DFT results

| Crystal | Symmetry | Case | Method | Result | observed |
|---|---|---|---|---|---|
| rhombohedral Ga₄BAs₃Sb₂ | R3m | at the lattice parameters of Al₄BAs₃Sb₂ | DFT (PBEsol) | electronic DOS in a window of about ±0.2 eV centered on the Fermi energy 0.067 states/eV per atom | - |
| monoclinic NaAlSe₂ | C2 | uniaxial strain ε = +1.2% along [010] | DFT (PBEsol) | atomic volume 37.0 Å³ per atom | unstrained NaAlSe2 (C2/c): volume 24.88 Å³/atom (diffraction) |